Task: estimate the GGA-PBEsol result for HgLi₂SiSe₂Te₂ (space group Fmm2).
Answer: cell volume per atom 26.5 Å3/atom

Q: What does GGA-PBEsol give for ordered MnAlSi₀.₅Ge₀.₅ (space group Imma)?
A: The density of electronic states g(E) within roughly 0.4 eV on either side of the Fermi level is 0.535 states/eV per atom, the spin polarization ratio near the Fermi energy is -43.29 %, the shear modulus (VRH average) is 69.93 GPa, the VRH Young's modulus is 180.7 GPa, the largest normal-mode wavenumber at the simulation cell's Brillouin-zone center is 391.3 cm-1 and the largest on-site spin moment is 1.607 μ_B.

Q: What does PET-OMat-S (machine-learned potential) give for Ni₂CoSi₆ (space group P3̄m1)?
A: The cell volume per atom is 13.1 Å3/atom.

Task: estimate the r²SCAN result for CoCu₈ (space group I4/mmm) (same cell size and shape as Cu₈Al).
Answer: total magnetic moment per atom 0.20 μB per atom

Q: What does LAK give for Al₂InP₂Sb (space group Cm)?
A: The computed minimum direct energy gap is 1.673 eV.

Q: What does WC give for Al₅PtNi₄ (space group P4/mmm)?
A: The density of electronic states g(E) within roughly 0.2 eV on either side of the Fermi level is 0.398 states/eV per atom.

Task: estimate the r²SCAN result for Cs₂SbOF₅ (space group I4mm) (remark: doubtful: two programs disagree under PBEsol).
Answer: lattice constant c 9.799 Å

Q: What does vdW-DF2 give for Cu₃Li (space group Pm3̄m) (+3.6% shear deformation between [110] and [001])?
A: The E_strained − E_unstrained is 2.233 meV per atom and the tangential stress is 1.422 GPa.

Task: estimate the r²SCAN result for VIn₃O₄ (space group Imm2).
Answer: formation energy from the elements -1.64 eV per atom

Task: estimate the HSEsol result for Al4S4TeSe (space group Cm) (-3% biaxial strain in the (100) plane).
Answer: computed minimum direct energy gap 1.720 eV

Task: estimate the DFT-LDA result for ZnPbP2 (space group I-42d) (+1% biaxial strain in the (001) plane).
Answer: E_strained − E_unstrained 1.561 meV per atom and mean biaxial stress (tension positive) 1.056 GPa

Task: estimate the DFT-LDA result for BeCd₅S₄Se₂ (space group Pmm2).
Answer: cell volume per atom 23.1 Å3/atom

Q: What does WC give for Ba₂SeS₂ (space group Cmc2₁)?
A: The formation energy from the elements is -1.64 eV per atom.

Q: What does CAM-B3LYP give for TaLaO₄ (space group Cmc2₁) (uniaxially strained by -1% along [010])?
A: The computed band gap Eg is 8.09 eV.

Task: estimate the r²SCAN result for ordered HfZn₀.₅Cd₀.₅ (space group P4/mmm) (same cell size and shape as Hf₂ZnIn).
Answer: basal-plane resistivity scaling figure of merit (ρ0λ) 7.698 10⁻¹⁶ Ω m²

Task: estimate the GGA-PBEsol result for Pt₂B (space group Pnnm).
Answer: density of electronic states g(E) within roughly 0.4 eV on either side of the Fermi level 0.314 states/eV per atom, shear modulus (VRH average) 64.02 GPa, VRH Young's modulus 177.2 GPa, largest normal-mode wavenumber at the simulation cell's Brillouin-zone center 601.9 cm-1, isotropic Poisson ratio (VRH) 0.384 and longitudinal wave speed cL in a polycrystal 4.439 km/s

Task: estimate the PBEsol+DMFT result for NiPd₄ (space group I4/mmm) ([110] axis strained by +2%, remaining dimensions unchanged).
Answer: computed band gap Eg 0.00 eV

Q: What does r²SCAN give for Cr₂FeS₄ (space group C2/m) (-1.6% (001) biaxial strain)?
A: The frequency of the lowest Γ-point optical mode (negative values denote imaginary frequencies) is 130.7 cm-1.

Task: estimate the PET-OMat-S (machine-learned potential) result for Co₂Nb (space group Fd3̄m).
Answer: cell volume per atom 12.6 Å3/atom
Measurements on Co2Nb (Fd-3m) find a volume of 12.95 Å³/atom (diffraction).

Q: What does rVV10+SOC give for PbMnSeTe (space group P4mm) (remark: not the ground state)?
A: The density of electronic states g(E) within roughly 0.4 eV on either side of the Fermi level is 0.248 states/eV per atom, the largest on-site spin moment is 4.294 μ_B and the maximum absolute local orbital moment is 0.023 μ_B.

Q: What does MACE-MPA-0 (machine-learned potential) give for ordered BeZnS₀.₅Te₁.₅ (space group P4̄m2)?
A: The formation energy from the elements is -0.47 eV per atom.

Task: estimate the r²SCAN result for FeLaGe₃ (space group I4mm).
Answer: computed band gap Eg 0.00 eV

Task: estimate the r²SCAN result for SiGe3 (space group I-42d).
Answer: density 4.631 g/cm³, nearest-neighbor distance averaged over all atoms 2.416 Å, length of lattice vector a 5.608 Å, lattice constant c 11.22 Å and average nearest-neighbor distance around Si (CN = 4) 2.403 Å

Task: estimate the HSE result for CdPb₃S₂Se₂ (space group R3m) (uniaxially strained by -1.5% along [112̄0]).
Answer: length of lattice vector a 4.207 Å, lattice constant c 41.38 Å, density 7.592 g/cm³, nearest-neighbor distance averaged over all atoms 2.914 Å, minimum first-shell coordination distance d_min of Pb 2.940 Å and longest Pb–neighbour distance in the first coordination sphere 3.073 Å